Calculated properties

MACE-MPA-0 (machine-learned potential) run on Ti2AgZn (P4/mmm) finished: bulk modulus = 117 GPa
SevenNet-0 (machine-learned potential) run on GeSn2N4 (R3m) finished: bulk modulus = 160 GPa
SevenNet-l3i5 (machine-learned potential) run on TiYTa2O8 (C2) finished: bulk modulus = 119 GPa
PET-OMat-S (machine-learned potential) run on Ga2AlP2As (P3m1) finished: bulk modulus = 72 GPa
LDA run on InN (F-43m) finished: bulk modulus = 144 GPa; vs experiment: InN (P63mc): bulk modulus = 125.5 GPa (powder, x-ray diffraction in a diamond-anvil cell)
r2SCAN run on NbAs (I4_1md) finished: bulk modulus = 172 GPa; vs experiment: bulk modulus = 180 GPa (tetragonal, high-pressure XRD)
LDA run on CaSrTi2O6 (Fm-3m) finished: bulk modulus = 203 GPa
optB88-vdW run on Ru (Fm-3m) finished: bulk modulus = 304 GPa; vs experiment: Ru (P63/mmc): bulk modulus = 327.1 GPa